Calculated properties

Crystal & Symmetry & Case & Functional & Remark & Result & experimental value \\
\hline
Y5Pb3 & P63/mcm & (0001) surface & PBE & - & surface energy 0.93 J/m2 & - \\
Rb2TaSbO6 & Fm-3m, #225 & - & r2SCAN & - & volume 13.0 Å³/atom & - \\
Pb7Bi2Te10 & R-3m, #166 & - & r2SCAN & - & formation energy -0.41 eV/atom & - \\
HfN on nitride planes Al·Al·Al·Al·Al·Al·Al·Al·Al·Al on GaN at −2% strain, Al in channel plane 6 & - & - & our DFT code (PBE) & planes in order from the GaN & least buckling of a nitride plane 0.60 Å; depth of the electron gas 12.8 Å; subband splitting 0.200 eV & - \\
Ag electrode separated from the Ge(110) substrate by 3 AlAs planes & - & - & PBEsol & - & work of separation 1.84 J/m² & - \\
ZrNiSiAs & P4/nmm, #129 & - & r2SCAN & - & volume 15.6 Å³/atom & - \\
calcio-olivine (Ca2SiO4) & - & - & r2SCAN & - & magnetic moment 0.00 μB/atom & - \\
NdNi2As2 & Pnma, #62 & no spin & r2SCAN & 4f levels left out & theoretical band gap 0.00 eV & - \\
hexagonal 4H-SiC with Al at a doping level of 10^20 cm⁻³ (growth conditions: 2000 °C, anion share 0.8) & - & - & VASP (PBEsol) & - & log10 of the holes per cm³ 19.40; acceptor level 0.160 eV; supersaturation -0.488 eV & - \\
Si: the Si(001) surface with 1 B, 1 C, 1 Si and 1 H added, structure 83571d & - & - & our DFT code (PBEsol) & - & energy from the start 0.19 eV & - \\
PbO2 & P-3m1, #164 & - & rev-vdW-DF2 & - & density 8.86 g/cm³; energy above competing phases 120 meV/atom & PbO2 (plattnerite, P42/mnm): density 9.375 g/cm³ (given as specific gravity) \\
Nb10Ge7 & P-31m, #162 & - & r2SCAN & - & formation energy -0.52 eV/atom & - \\
PbSnO3 & Fd-3m & - & r2SCAN & - & volume 15.0 Å³/atom & volume 15.39 Å³/atom (diffraction) \\
Pt2BiSb & P-6m2, #187 & - & r2SCAN+rVV10 & - & formation energy -0.33 eV/atom & - \\
delafossite AgRhO2 & R-3m & - & HSE06 & - & theoretical least direct gap 2.45 eV & - \\
Pr3Lu2Pt3 & P63/mcm & interstitial H & r2SCAN & 4f moments left out & binding energy of one added H atom 1.00 eV; volume that one added H atom takes up -1.6 Å³; change of the cell's net moment with one H atom added 0.00 μB & - \\
CsTlSnCl6 & F-43m, #216 & - & HSE06 & - & theoretical band gap 3.82 eV & - \\
RbAlF4 & P4/mbm, #127 & - & r2SCAN & - & volume 13.7 Å³/atom & volume 13.84 Å³/atom (diffraction) \\
substitutional carbon complex occupying B(0,-1), B(1,-1), B(1,1), N(0,-2), N(0,0) and N(1,0) in hexagonal boron nitride strained by (+2.5, +2.5)% & - & - & ΔSCF with r2SCAN & - & triplet above the ground state 1.23 eV & - \\
BaLuCu4 & P6/mmm & (0001) surface, another cut & r2SCAN & - & surface energy 0.92 J/m2 & - \\
K2ZnO2 & Ibam, #72 & - & HSE06 & - & theoretical band gap 3.72 eV & - \\
SrSn3S4 & P21 & - & r2SCAN+rVV10 & - & volume 25.2 Å³/atom & - \\
NbN on six monolayers of AlN on GaN strained by −0.45%, with In in channel monolayer 4 & - & - & PBEsol & planes in order from the GaN & mean barrier height 1.65 eV; least buckling of a nitride plane 0.57 Å; depth of the electron gas 7.77 Å & - \\
CaCu5-type ThNi5 (10-10) & - & - & PET-MAD & - & transition-state energy for splitting N2 by a learned potential, which relaxed the structures 0.32 eV; adsorption energy of whole N2 by a learned potential, which relaxed the structures -1.26 eV; energy of N2's fragments side by side by a learned potential, which relaxed the structures -1.83 eV & - \\